First-principles data

rhombohedral BiSbTe₂S [R3m, #160] by optB86b-vdW → volume 30.7 Å³/atom
tetragonal Mn₃Al₅ [I4/mmm, #139] by r²SCAN → volume 14.1 Å³/atom
chalcostibite CuSbS2 [Pnma] by r2SCAN+rVV10 → volume 20.6 Å³/atom; vs experiment: volume 20.69 Å³/atom (diffraction)
orthorhombic Hf₂TiN [C222₁, #20] by r²SCAN → volume 16.2 Å³/atom
triclinic Hg₈Cd₃CrTe₁₂ [P1, #1] by r2SCAN+rVV10 → volume 34.2 Å³/atom
cubic Sr₆Al₇O₁₆ [I-43d, #220] by r²SCAN → volume 16.2 Å³/atom
triclinic CdPd₇Se₁₆O₄₀ [P-1, #2] by HSE06+D3 → volume 14.4 Å³/atom
orthorhombic Ba₄CaPdSi₈B₄O₂₈ [Fmm2, #42] by PBE0 → volume 13.3 Å³/atom
monoclinic ReSbO₆ [P2₁/m, #11] by r2SCAN+rVV10 → volume 12.0 Å³/atom
tetragonal Mg₂GeSiP₄ [I-4, #82] by r²SCAN → volume 21.4 Å³/atom
tetragonal Rb₂In₇Bi [P-4m2, #115] by r2SCAN+rVV10 → volume 31.5 Å³/atom
trigonal HeNi₄₈N₁₆ [P312, #149], non-spin-polarized by r²SCAN → volume 9.6 Å³/atom